Computed values

Crystal, Space group, Case, Method, Remark, Result, measured
Ba3As2P, "P-62m, hexagonal", -, PET-OMAD-S+D3(BJ) (machine-learned potential), -, B0 39 GPa, -
Y2In2GaN5, R-3m, -, HSE06, -, unit-cell edge length a 3.329 angstrom; cell length c 39.44 angstrom; crystal density 7.203 g/cm³; mean nearest-neighbor separation 2.314 angstrom; minimum distance from N to its nearest neighbors 2.241 angstrom; maximum first-shell N–neighbour separation r_max 2.365 angstrom, -
Cd2ZnS2Te, "I-4m2, tetragonal", -, LDA, -, average volume per atom 24 Å3/atom, -
RbAlSi, "P6_3/mmc, hexagonal", -, PET-OMat-S+D3(BJ) (machine-learned potential), -, Hill-averaged shear modulus GH 18.40 GPa; Hill-averaged Young's modulus 47.23 GPa; elastic stiffness coefficient c11 105.0 GPa; elastic stiffness coefficient c12 46.14 GPa; elastic stiffness coefficient c13 6.02 GPa; elastic stiffness coefficient c33 45.67 GPa, -
beta-Bi2O3, -, -, PBEsol, -, average volume per atom 17 Å3/atom, volume 16.88 Å³/atom (diffraction)
MoCo, "Pmma, orthorhombic", -, PBEsol, -, crystal density 10.31 g/cm³; mean nearest-neighbor separation 2.563 angstrom; unit-cell edge length a 4.208 angstrom; b-axis lattice constant 2.610 angstrom; cell length c 4.544 angstrom; average Co-site bond length (12 nearest neighbors) 2.598 angstrom, -
MoRh6Ga, "P4/mmm, tetragonal", -, SevenNet-l3i5 (machine-learned potential), -, Hill-averaged shear modulus GH 83.96 GPa; Hill-averaged Young's modulus 226.4 GPa; elastic stiffness coefficient c11 376.3 GPa; elastic stiffness coefficient c12 152.9 GPa; elastic stiffness coefficient c13 212.1 GPa; elastic stiffness coefficient c33 328.8 GPa, -
BaSrCuAg, F-43m, on the lattice of BaSrPdAg, HSE06, -, theoretical electronic band gap 0.0 eV, -
Ge2Se, Cmcm, at 2 GPa, r2SCAN+rVV10, -, average volume per atom 23 Å3/atom, -
IrWO4, I41md, -, r2SCAN, -, crystal density 11.01 g/cm³; mean nearest-neighbor separation 1.959 angstrom; unit-cell edge length a 6.472 angstrom; cell length c 6.340 angstrom; average Ir-site bond length (6 nearest neighbors) 2.032 angstrom, -
Sc3InS6, "R3, rhombohedral", -, MACE-MPA-0 (machine-learned potential), -, elastic stiffness coefficient c44 32.36 GPa; polycrystalline Poisson's ratio ν (Hill average) 0.327; longitudinal wave velocity of the polycrystalline aggregate 5.844 km s⁻¹; aggregate shear-wave velocity VS 2.965 km s⁻¹; θD^el 355.4 K, -
Ga2AlSb3, C2221, -, HSE06, -, theoretical electronic band gap 1.2 eV, -
Na2CdGeSe4, "I-42m, tetragonal", -, r2SCAN, -, formation energy from the elements -0.8 eV/atom, -
Ti2CSi MAX phase, -, +1.5% (0001) biaxial strain, optB86b-vdW, -, average volume per atom 13 Å3/atom, -
ordered Ba0.5Sr0.5Li2, "Immm, orthorhombic", -, r2SCAN+rVV10, -, average volume per atom 36 Å3/atom, -
RbPCl3F, "P1, triclinic", -, HSE06, doubtful, electron band mass 5.00 m₀, -
Sr4SnTe5, I4/mmm, -1.5% uniaxial strain along [001], PBEsol, -, average volume per atom 35 Å3/atom, -
SrHfCoAs2, "I-4m2, tetragonal", -, PBEsol, -, N(E) within ~0.2 eV of EF 0.470 states/eV per atom; spin polarization P close to the Fermi level -59.80 %; Hill-averaged shear modulus GH 28.92 GPa; Hill-averaged Young's modulus 76.40 GPa; elastic stiffness coefficient c11 116.9 GPa; elastic stiffness coefficient c12 65.74 GPa, -
Ta2NbRu3Ni3Cu3, "P-1, triclinic", -, HSE12s, -, N(E) within ~0.4 eV of EF 0.237 states/eV per atom; mixing enthalpy with respect to Pmmm NbRuNiCu and Pmmm TaRuNiCu 0.047 meV atom⁻¹, -
ordered InP0.8Sb0.2, "Cm, monoclinic", "under uniaxial strain of +3% in the [100] direction, other dimensions fixed", PET-OMAD-S+D3(BJ) (machine-learned potential), -, "elastic strain energy 7.786 meV atom⁻¹; uniaxial stress (+ tensile, − compressive) 3.140 GPa", -
Hf3TaAl2, "P-3m1, trigonal", -, PBEsol, -, N(E) within ~0.4 eV of EF 0.773 states/eV per atom; maximum zone-centre vibrational frequency of the computational cell 316.0 cm^-1, -
ordered Mg0.5Hg0.5SnP2, "I-4, tetragonal", "under uniaxial strain of +1.6% in the [001] direction, other dimensions fixed", MACE-MPA-0 (machine-learned potential), -, "elastic strain energy 1.638 meV atom⁻¹; uniaxial stress (+ tensile, − compressive) 1.249 GPa", -
Ca4GeAs, P4/mmm, on the lattice of Ca4SnAs, r2SCAN, -, bulk resistivity at room temperature 89 uOhm cm, -
Re6AlGe, Pm-3, -, r2SCAN, -, formation energy from the elements 0.2 eV/atom, -